{"formula": "Cu₃Ag", "sg": "P4/nmm, no. 129", "case": "point defect Hᵢ", "xc": "r2SCAN", "binding energy of one added H atom [eV]": -0.38, "volume that one added H atom takes up [Å³]": 2.5, "change of the cell's net moment with one H atom added [μB]": 0.00}
{"formula": "orthorhombic SiS2", "sg": "Ibam", "case": "interstitial H", "xc": "r2SCAN+rVV10, against HSE06's band edges", "defect's deepest level, from the nearer band edge [eV]": 1.63, "defect's donor level, below the conduction-band bottom [eV]": 1.63, "defect's acceptor level, above the valence-band top [eV]": 2.21, "formation energy of interstitial H⁺ at the valence-band top [eV]": 0.10}
{"formula": "ZrPdSn", "sg": "F-43m", "case": "(100) surface", "xc": "r2SCAN+rVV10", "remark": "may be polar", "surface energy [J/m2]": 1.97}
{"formula": "Co₃Ga₂", "sg": "P4/mmm, no. 123", "xc": "r2SCAN", "remark": "the magnetic order is undecided", "magnetic moment [μB/atom]": 0.48}
{"formula": "GdRhTe", "sg": "F-43m", "xc": "r2SCAN+rVV10", "calculated band gap [eV]": 0.49}
{"formula": "As₂TeS₆", "sg": "C2/m, no. 12", "xc": "r2SCAN+D4", "magnetic moment [μB/atom]": 0.00}
{"formula": "delafossite YCuO2", "sg": "R-3m", "xc": "r2SCAN", "depth of the self-trapped electron's level [eV]": 1.98, "electron self-trapping energy [eV]": 0.69, "depth of the level of an electron self-trapped on Cu [eV]": 1.98}
{"formula": "Li₄MgHg (100)", "sg": "P2₁/m, no. 11", "xc": "r2SCAN", "surface energy [J/m2]": 0.65}
{"formula": "Ti4Al", "sg": "Imma", "case": "(013) surface", "xc": "PBEsol", "surface energy [J/m2]": 2.07}
{"formula": "SrCaSiO₄", "sg": "Pnma, no. 62", "xc": "r2SCAN", "volume [Å³/atom]": 14.9, "measured": "SrCaSiO4 (Pna21): volume 13.21 Å³/atom (diffraction)"}
{"formula": "CuSn₂As₃", "sg": "Cc, no. 9", "xc": "r2SCAN", "calculated band gap [eV]": 0.00}
{"formula": "wurtzite MgTe", "xc": "r2SCAN", "magnetic moment [μB/atom]": 0.00}
{"formula": "Lu₄AlN₃ (101̄0)", "sg": "P6₃/mmc, no. 194", "xc": "r2SCAN", "work function [eV]": 2.87}
{"formula": "Mg3Nb2O8", "sg": "C2/m", "xc": "DD-RSH-CAM with spin-orbit coupling", "calculated excess of the least direct gap over the band gap by DD-RSH-CAM [eV]": 0.18}
{"formula": "Nb5S4", "sg": "I4/m", "xc": "r2SCAN+rVV10", "calculated band gap [eV]": 0.00}
{"formula": "Sc3Ga5O12", "sg": "Cm", "case": "neutral Ga vacancy, Ga-rich", "xc": "r2SCAN", "formation energy [eV]": 9.18}